compound & symmetry & case & method & remark & result & experimental value \\
\hline
Ge$_5$S$_4$Se$_6$ & P$\bar{3}$m1 & ε$_{biax}$ = +1.2% in the (0001) plane & DFT (LDA) & - & atomic volume 20.4 Å³/atom & - \\
GaScN$_2$ & P3m1 & - & DFT-PBEsol & - & atomic volume 12.8 Å³/atom & - \\
Hf$_2$V & P$\bar{3}$m1 & - & PET-OMat-S (machine-learned potential) & - & incompressibility 110 GPa & - \\
AgLiCl2 & R-3m & +1% uniaxial strain along [0001] & MACE-MPA-0+D3(BJ) (machine-learned potential) & - & energy relative to the unstrained structure 0.233 meV per atom; tension-positive uniaxial stress 0.401 GPa & - \\
Na3PaF8 & I4/mmm & +2.4% uniaxial strain along [001], other dimensions held & DFT (r2SCAN) & - & lowest optical phonon frequency at Γ (imaginary shown as negative) 41.89 cm⁻¹; mean clamped-ion dielectric constant 2.170; orientationally averaged refractive index in the long-wavelength limit 1.473; birefringence (n$_e$ − n$_o$) -0.009 & - \\
BAl3N4 & Cm & - & DFT (r2SCAN) & - & atomic volume 9.2 Å³/atom & - \\
AlAsO$_4$ & I$\bar{4}$ & - & DFT-PBEsol & - & atomic volume 16.5 Å³/atom & AlAsO4 (P3121): volume 13.66 Å³/atom (diffraction) \\
YGa$_3$Te$_4$ & I422 & - & DFT (r2SCAN) & - & density of states within about 0.2 eV of the Fermi energy 0.341 states/eV per atom & - \\
Mn$_4$C$_2$AsCl & P$\bar{6}$m2 & - & DFT (r2SCAN) & - & atomic volume 12.2 Å³/atom & - \\
InLiO & P4/mmm & - & DFT-PBEsol & - & crystal density 5.767 g/cm3; mean nearest-neighbor separation 2.149 Å; unit cell dimension a 2.983 Å; c-axis length 4.458 Å; average nearest-neighbor distance at the 2-coordinate Li site 2.109 Å & - \\
YScGaN$_3$ & P3m1 & - & PET-MAD-S 1.6 (machine-learned potential) & - & Hill-averaged shear modulus G$_H$ 83.81 GPa; E$_{VRH}$ 218.8 GPa; single-crystal elastic constant C11 345.3 GPa; single-crystal elastic constant C12 135.1 GPa; single-crystal elastic constant C13 87.05 GPa; single-crystal elastic constant C33 376.0 GPa & - \\
AlN & - & two-dimensional structure & DFT-PBE & - & electron affinity (EA) 1.94 eV & - \\
Ni$_3$Ag$_2$CuSn$_2$ & Pmm2 & ε$_{biax}$ = +3% in the (001) plane & MACE-MPA-0 (machine-learned potential) & doubtful: it relaxed to a cell whose proportions differ from the given one's by over 8% & atomic volume 15.2 Å³/atom & - \\
GaAlP2 & R3m & - & PET-OMAD-S+D3(BJ) (machine-learned potential) & - & lowest optical phonon frequency at Γ (imaginary shown as negative) 81.50 cm⁻¹ & - \\
Al$_3$GaP$_4$ & P$\bar{4}$3m & ε_[001] = -1.5%, uniaxial & DFT-PBEsol & - & crystal density 2.809 g/cm3; mean nearest-neighbor separation 2.362 Å; shortest Al–neighbor distance in the first coordination shell 2.362 Å; maximum distance from Al to its first-shell neighbors 2.363 Å; average Poisson strain 0.511 % & - \\
InAl$_2$AsSb$_2$ & Cm & at the lattice parameters of GaAl$_2$AsSb$_2$ & MACE-MPA-0 (machine-learned potential) & - & Hill-averaged shear modulus G$_H$ 22.57 GPa; E$_{VRH}$ 61.17 GPa; ν$_H$ 0.355; polycrystalline longitudinal sound velocity 4.524 km/s; S-wave velocity of the polycrystalline material 2.145 km/s; θ$_D$ from the mean sound velocity 238.1 K & - \\
TaNb$_2$Te$_6$ & - & two-dimensional structure & DFT-PBE & - & mean nearest-neighbor separation 2.787 Å; thickness between the outermost atoms 3.940 Å; unit cell dimension a 3.633 Å; b lattice parameter 19.14 Å; average nearest-neighbor distance at the 3-coordinate Te site 2.815 Å & - \\
TiSnS$_4$ & P3m1 & - & PBE+D3(BJ) & doubtful & reciprocal of the direction-averaged inverse hole effective mass 0.762 m_e & - \\
AlB2N2P & P-6m2 & at 3 GPa & PBE0 & doubtful: the run may have ended in a false, metastable or unconverged electronic or spin state & theoretical lowest direct band-gap energy E$_{dir}$ 0.465 eV & - \\
CdZn$_4$S$_5$ & R3m & ε$_{biax}$ = -1.2% in the (0001) plane & Stillinger-Weber (force field) & - & atomic volume 20.5 Å³/atom & - \\
Hg$_3$SeTe$_2$ & P3m1 & ε_[0001] = -2.4%, uniaxial & DFT (LDA) & - & theoretical energy gap 0.00 eV & - \\
CoFeTe2 & - & 2D sheet & LDA (VWN) & doubtful & density of states within about 0.2 eV of the Fermi energy 0.642 states/eV per atom & - \\
Ge$_3$Si & P$\bar{4}$m2 & ε_[100] = +1.5%, uniaxial & GFN1-xTB (tight binding) & without LO-TO splitting & ω$_{max}$(Γ) 320 cm⁻¹ & - \\
Ru$_4$C$_3$Si & R3 & - & DFT-PBE & doubtful: it includes the strain energy of another functional's geometry & formation energy per atom 0.41 eV atom⁻¹ & - \\